DFT results

At the vdW-DF2 level, Ag3Sb (P-6m2) (biaxially strained by +1% in the (0001) plane) shows a mean atomic volume of 24 Å³ per atom. In experiments on unstrained Ag3Sb (Pmm2), the volume is 18.93 Å³/atom (diffraction).

At the DFT (PBE) level, LaNi2PbSi (I4mm) shows a mean atomic volume of 20 Å³ per atom.

According to EAM (force field), TaMoCo4 (F-43m) has a mean atomic volume of 13 Å³ per atom.

According to DFT-LDA, potassium chlorostannate (K2SnCl6) (Fm-3m) (+2.4% axial strain in the [110] direction) has a CBM effective mass of 0.37 m_0.

At the DFT (PBEsol) level, TaVH (Cm) (biaxially strained by +1% in the (001) plane) shows a calculated bandgap energy of 0.0 eV.

At the DFT (PBEsol) level, Hf2GeSiO8 (C2/m) shows a CBM effective mass of 0.40 m_0.

At the PET-OMat-S (machine-learned potential) level, cubic dititanium carbide (biaxially strained by -1.5% in the (001) plane) shows a mean atomic volume of 13 Å³ per atom.

According to PW91, magnesium germanium nitride (MgGeN2) (R3m) has a bulk elastic modulus of 121 GPa.

According to HSE06 hybrid DFT, a sheet of HfSTe (+0.5% biaxial strain in its plane) (remark: doubtful) has an ionization energy of 4.8 eV.

At the PET-OMAD-S (machine-learned potential) level, paraelectric lithium metaniobate (R-3c) (biaxially strained by +1.5% in the (0001) plane) shows a mean atomic volume of 11 Å³ per atom. In experiments on unstrained LiNbO3 (R-3c), the volume is 10.29 Å³/atom (diffraction).

At the PET-OMat-S (machine-learned potential) level, MgTi11Si8 (P4/m) shows a ΔHf of -0.7 eV per atom.

At the HSEsol level, diantimony trisulfide (Sb2S3) (R-3m) shows a calculated minimum direct energy gap of 0.493 eV. Measurements on Sb2S3 (Pnma) find a smallest direct gap of 1.72 eV (single crystal, optical absorption).